{"compound": "hexagonal Sc3In", "space_group": "P63/mmc", "method": "DFT-r2SCAN", "calculated electronic band gap [eV]": 0.0}
{"compound": "K2S2O6", "space_group": "P321", "method": "DFT-r2SCAN", "calculated electronic band gap [eV]": 6.0}
{"compound": "YAsS4", "space_group": "P-1", "method": "DFT-HSE06", "calculated electronic band gap [eV]": 2.4}
{"compound": "BiSb3Se6", "space_group": "P2_1/m", "method": "G0W0 with spin-orbit coupling", "calculated electronic band gap [eV]": 0.7}
{"compound": "Ba3AlS4Cl", "space_group": "Pnma", "method": "DFT-HSE06", "calculated electronic band gap [eV]": 4.2}
{"compound": "BiYO3", "space_group": "R3c", "method": "DFT-HSE06", "calculated electronic band gap [eV]": 4.2, "measured": "BiYO3 (defective fluorite-type cubic, Fm-3m): smallest direct gap 3.6 eV (film, spectroscopic ellipsometry and optical transmission)"}
{"compound": "BiSc(BO3)2", "space_group": "R-3", "method": "DFT-HSE06", "calculated electronic band gap [eV]": 5.1}
{"compound": "ordered Sb2Se2.25S0.75", "space_group": "P-1", "method": "DFT-HSE06", "calculated electronic band gap [eV]": 1.5}
{"compound": "CrFeZnO4", "space_group": "Imma", "method": "DFT-HSE06", "calculated electronic band gap [eV]": 2.7}
{"compound": "Ni2CdO4", "space_group": "I4_1/amd", "method": "r2SCAN+U", "calculated electronic band gap [eV]": 0.1}
{"compound": "BaCO3", "space_group": "R-3c", "method": "DFT-r2SCAN", "calculated electronic band gap [eV]": 4.8}
{"compound": "franklinite (Fe2ZnO4)", "method": "r2SCAN+U", "calculated electronic band gap [eV]": 1.9, "measured": "band gap 1.88 eV"}
{"compound": "orthoferrite FeSmO3", "method": "DFT-HSE06", "remark": "4f levels left out", "calculated electronic band gap [eV]": 3.6, "measured": "optical gap 2.06 eV"}
{"compound": "TlBiSe2", "space_group": "R-3m", "method": "DFT-HSE06", "calculated electronic band gap [eV]": 0.5}
{"compound": "As2TeS2", "space_group": "C2/m", "method": "G0W0 with spin-orbit coupling", "calculated electronic band gap [eV]": 1.1}
{"compound": "Si3As4", "space_group": "P-43m", "method": "DFT-HSE06", "calculated electronic band gap [eV]": 0.9}
{"compound": "GaAcO3", "space_group": "R-3c", "method": "DFT-HSE06", "calculated electronic band gap [eV]": 4.9}
{"compound": "CsCaPO4", "space_group": "P21/m", "method": "DFT-HSE06", "calculated electronic band gap [eV]": 6.7}
{"compound": "SrTe3O8", "space_group": "P4_2/m", "method": "DFT-HSE06", "calculated electronic band gap [eV]": 3.7}
{"compound": "anti-K2NiF4-type Sr4P2O", "method": "DFT-HSE06", "calculated electronic band gap [eV]": 1.9}
{"compound": "ordered AgI1.5Br0.5", "space_group": "P-1", "method": "DFT-HSE06", "calculated electronic band gap [eV]": 1.6}
{"compound": "SiP2O7", "space_group": "P2_1/c", "method": "DFT-HSE06", "calculated electronic band gap [eV]": 7.6}
{"compound": "Bi2Pb5S8", "space_group": "C2/m", "method": "DFT-HSE06", "calculated electronic band gap [eV]": 1.0}
{"compound": "B3 CaS", "method": "GW (G0W0@r2SCAN)", "calculated electronic band gap [eV]": 5.5, "measured": "CaS (Fm-3m): band gap 4.4 eV (indirect)"}